Calculated properties

[G0W0 from r2SCAN] GeO [Pnma]: computed QP gap at the G0W0 level = 2.49 eV
[G0W0 from r2SCAN] LiZn2InO4 [I-4]: computed QP gap at the G0W0 level = 3.12 eV
[G0W0 from r2SCAN] orthorhombic Li2SnTeO6 [Pnn2]: computed QP gap at the G0W0 level = 5.12 eV [experiment: band gap = 4.0 eV]
[G0W0 from r2SCAN] orthorhombic BaNb2O6 [Pbam]: computed QP gap at the G0W0 level = 4.36 eV [experiment: BaNb2O6 (C2221): band gap = 3.77 eV (powder, diffuse reflectance)]
[G0W0 from r2SCAN] orthorhombic ordered NbO2Br0.5Cl0.5 [Pmn2_1]: computed QP gap at the G0W0 level = 3.50 eV
[G0W0 from r2SCAN] Na2Zn3PdCl12 [P-31m]: computed QP gap at the G0W0 level = 4.06 eV
[G0W0 from r2SCAN] orthorhombic NbOCl2F [Cmcm]: computed QP gap at the G0W0 level = 3.62 eV
[G0W0 from r2SCAN] monoclinic In2AlTeI3 [P2_1]: computed QP gap at the G0W0 level = 2.34 eV
[G0W0 from r2SCAN] tetragonal Ag2ZnSiO4 [I-4]: computed QP gap at the G0W0 level = 2.39 eV
[G0W0 from r2SCAN] TlBi2O4Cl [P4/mmm]: computed QP gap at the G0W0 level = 2.41 eV